Computed values

lutetium nickel silicide LuNi₂Si₂ [I4/mmm], -2% axial strain in the [100] direction; PET-OMat-S (machine-learned potential); lowest ω_opt(Γ) (< 0 if imaginary) 136.9 cm⁻¹
titanium telluride Ti₃Te [Cmcm]; MACE-MPA-0 (machine-learned potential) (remark: without LO-TO splitting); highest optical phonon frequency at Γ 208 cm⁻¹
lanthanum yttrium thallium sulfide LaYTl₂S₄ [P2/m], under biaxial strain of +1.6% in the (001) plane; MS1; cell volume per atom 28.7 Å^3/atom
wurtzite CdSe [P63mc], +1% uniaxial strain along [1-100]; evGW@r2SCAN; computed direct band gap 1.627 eV [measured: unstrained CdSe (P63mc): band gap = 1.74 eV (300 K)]
ZnSnBi₂ intermetallic [I4̄2d], -0.75% axial strain in the [001] direction; HISS; cell volume per atom 34.0 Å^3/atom
PbMg3Se2Te2 [Amm2]; DD-RSH-CAM; computed band gap 2.64 eV
FeCo₂In₄ intermetallic [I4/mmm]; HSE06 hybrid DFT (remark: doubtful: the cell isn't fully relaxed); computed band gap 0.00 eV
indium bismuth oxide InBiO₂ [P6₃/mmc], under biaxial strain of -3.6% in the (112̄0) plane; r2SCAN meta-GGA (remark: without LO-TO splitting); highest optical phonon frequency at Γ 578 cm⁻¹
mercury zinc cadmium selenide HgZnCdSe₃ [Cc], +2% axial strain in the [010] direction; r2SCAN+D3(BJ)-ATM; cell volume per atom 26.6 Å^3/atom
zinc-blende CdO, at a pressure of 6 GPa; optB88-vdW; cell volume per atom 16.1 Å^3/atom [measured: CdO (Fm-3m) at ambient pressure: volume = 12.94 Å³/atom (diffraction)]
Mg2CdZnTe4 [Pmm2], +3.38% shear strain between [010] and [100]; GW (G₀W₀@HSE06); computed direct band gap 2.836 eV
Pt5S3Se5Te2 [P3m1], -3% biaxial strain in the (0001) plane, other dimensions held; HSE06+D3(BJ) (remark: doubtful: it relaxed to a cell whose proportions differ from the given one's by over 8%); computed band gap 0.00 eV
TaN [P-62m]; optB86b-vdW; cell volume per atom 11.4 Å^3/atom [measured: volume = 11.34 Å³/atom (diffraction)]
NbMoSe₃Te [P3m1], under biaxial strain of -3% in the (0001) plane; rev-vdW-DF2 (remark: without LO-TO splitting); highest optical phonon frequency at Γ 311 cm⁻¹
TaTi₃Si₂Ge₂ [Pmmm]; MACE-MPA-0 (machine-learned potential); cell volume per atom 15.8 Å^3/atom
Nb3VAu4Al4 [C2/m]; DFT (PBEsol); cell volume per atom 16.1 Å^3/atom
zinc lead mercury sulfide ZnPb₂HgS₄ [P4̄2m]; r2SCAN meta-GGA; hole effective mass mh* harmonically averaged over directions 0.696 m_e
Ba4Hg2BiAsSb2 [Pm]; r2SCAN meta-GGA; cell volume per atom 37.0 Å^3/atom
ilmenite-type NaMnCl₃; r2SCAN+rVV10; total magnetic moment per atom 1.00 Bohr magnetons per atom
Na2HgSiSe4 [I-42m]; r2SCAN meta-GGA (remark: without LO-TO splitting); highest optical phonon frequency at Γ 400 cm⁻¹
Mg₂NiCu intermetallic [Fm3̄m]; PET-OMAD-S (machine-learned potential); K0 83 GPa
scheelite-type LuVO₄ [I4₁/a], under biaxial strain of +2.4% in the (110) plane; r2SCAN meta-GGA; elastic strain energy 9.916 meV/atom; direction-averaged in-plane stress σip (positive for tension) 5.777 GPa
PtNiCu₂ intermetallic [Pmm2]; r2SCAN meta-GGA; a-axis lattice constant 2.662 Å; b 3.569 Å; unit-cell edge length c 5.198 Å; mass density 12.81 g cm⁻³; mean nearest-neighbor separation 2.529 Å; avg. distance from Pt to its 12 NNs 2.612 Å
Cu2InO4 [I41/a]; r2SCAN meta-GGA; average DOS within approximately ±0.4 eV of the Fermi level 0.267 states/eV per atom; spin polarization near the Fermi level 84.87 %; maximum spin magnetic moment on a single atom 0.332 μB
cadmium tin selenide CdSnSe₂ [P4/mmm]; DFT-LDA; cell volume per atom 23.4 Å^3/atom
lead bismuth indium sulfide Pb₂BiInS₅ [Cmc2₁]; HSE06 hybrid DFT; mass density 6.441 g cm⁻³; mean nearest-neighbor separation 2.606 Å; a-axis lattice constant 4.049 Å; b 18.54 Å; unit-cell edge length c 12.34 Å; average of the 8 shortest interatomic distances from the Pb site 3.213 Å
Ga₂CO [I4̄2d]; DFT-LDA; E_form -0.67 eV atom⁻¹
GaBr₂I [P1̄], at a pressure of 8 GPa; PET-MAD-S 1.6+D3(BJ) (machine-learned potential); cell volume per atom 25.8 Å^3/atom
MgZrCo4 [F-43m]; EAM (force field); K0 158 GPa
lanthanum vanadium oxide LaVO₄ [I4₁/a], at a pressure of 1.5 GPa; PBEsol+SOC (remark: doubtful: it includes the strain energy of another functional's geometry); H − H(I41/amd) 9.610 meV/atom
LaYPt₂ intermetallic [Amm2], under biaxial strain of -0.8% in the (001) plane; r2SCAN meta-GGA; a-axis lattice constant 4.487 Å; b 3.847 Å; unit-cell edge length c 10.90 Å; mass density 10.91 g cm⁻³; mean nearest-neighbor separation 2.968 Å; min. Y–1NN distance 2.996 Å
Mg₂LiCuV₂O₈ [Amm2]; r2SCAN meta-GGA; highest Gamma-point phonon wavenumber of the calculated cell 891.4 cm⁻¹; energy relative to the composition-weighted average of MgCuVO₄ and MgLiVO₄ in their Cmcm forms 0.571 meV/atom